Computed values

## orthorhombic GeS (Pnma)
r2SCAN results
mean electronic permittivity: 10.60
mean static permittivity: 17.8
mean polar phonon: 37 meV
mean phonon: 23 meV
lab value: electronic permittivity = 14.8 (along c), static permittivity = 25.1 (along c)

## tetragonal In2TeSe2 (I41md), conduction electrons
HSE06 + SOC results
Seebeck coefficient at 600 K (doping 1e+18 per cm³): -380 μV/K
Seebeck coefficient at 600 K (doping 1e+19 per cm³): -193 μV/K
Seebeck coefficient at 600 K (doping 1e+20 per cm³): -70 μV/K

## tetragonal BaAu2O2 (I41/amd)
HSE06 results
electronic permittivity: 5.42
refractive index: 2.33
birefringence: 0.014
reflectance below the gap: 0.159
electronic polarisability: 13.6 Å³ per formula unit

## monoclinic CaFeO2Cl (C2/m)
r2SCAN+U results
vibrational free energy (50 K): 54 meV/atom
vibrational free energy (100 K): 52 meV/atom
vibrational free energy (200 K): 41 meV/atom
vibrational free energy (298 K): 21 meV/atom
vibrational free energy (600 K): -78 meV/atom
vibrational free energy (1000 K): -266 meV/atom

## tetragonal Ba4SrSn5O15 (P4/mmm), hole transport
r2SCAN + SOC results
Seebeck coefficient at 900 K (doping 1e+18 per cm³): 840 μV/K
Seebeck coefficient at 900 K (doping 1e+19 per cm³): 642 μV/K
Seebeck coefficient at 900 K (doping 1e+20 per cm³): 444 μV/K
Seebeck coefficient at 900 K (doping 1e+21 per cm³): 250 μV/K

## monoclinic Cu2HgSnTeS3 (Cm)
r2SCAN results
volume: 23.4 Å³ per atom

## hexagonal NaBe4SbO7 (P63mc)
r2SCAN results
electronic permittivity: 3.12
ionic permittivity: 6.66
refractive index: 1.77
birefringence: 0.002
reflectance below the gap: 0.077
electronic polarisability: 11.2 Å³ per formula unit
lab value: refractive index = 1.772 (swedenborgite, single crystal, at 589 nm, in the basal plane)

## tetragonal NaAlO2 (P41212), at a temperature of 600 K
r2SCAN results
frequency below which heat is carried in 100 nm grains (50%): 89 cm-1
frequency below which heat is carried in 100 nm grains (90%): 486 cm-1

## orthorhombic AuPClF3 (Pnma)
r2SCAN+rVV10 results
mean phonon frequency (Au): 82 cm-1
mean phonon frequency (P): 540 cm-1
mean phonon frequency (Cl): 168 cm-1
mean phonon frequency (F): 362 cm-1

## tetragonal AgZnAsO4 (I-4)
r2SCAN results
largest shear thickness coupling k2: 22.5 %
largest clamped film e31f: 1.00 C/m²
largest harvesting figure: 12.8 GPa

## tetragonal ZnCN2 (I-42d), conduction electrons
r2SCAN + SOC results
Seebeck coefficient at 600 K (doping 1e+18 per cm³): -550 μV/K
Seebeck coefficient at 600 K (doping 1e+19 per cm³): -353 μV/K
Seebeck coefficient at 600 K (doping 1e+20 per cm³): -168 μV/K
Seebeck coefficient at 600 K (doping 1e+21 per cm³): -52 μV/K

## orthorhombic YSi3N5 (P212121), conduction electrons
r2SCAN + SOC results
Seebeck coefficient at 300 K (doping 1e+18 per cm³): -707 μV/K
Seebeck coefficient at 300 K (doping 1e+19 per cm³): -509 μV/K
Seebeck coefficient at 300 K (doping 1e+20 per cm³): -316 μV/K
Seebeck coefficient at 300 K (doping 1e+21 per cm³): -144 μV/K